Simulation summary

Formula, Case, Theory, Mean atomic volume [A^3/atom], observed
2H-NiBaO₃, -1% uniaxial strain along [0001], HISS+SOC, 12.9, unstrained NiBaO3 (P63/mmc): volume 13.20 Å³/atom (diffraction)